Computed values

According to r2SCAN+D3(BJ), rhombohedral Bi8Te9 in R-3m, no. 166 (-2% equibiaxial strain in (0001)) has a lattice parameter a of 4.325 Å, a lattice parameter c of 108.3 Å, a density of 8.010 g/cm3, an average nearest-neighbor distance of 3.075 Å, a minimum distance from Te to its nearest neighbors of 3.039 Å and a longest Te bond length in the first coordination shell of 3.248 Å. Experimentally, unstrained Bi8Te9 (R-3m) has a = 4.41, c = 103 Å.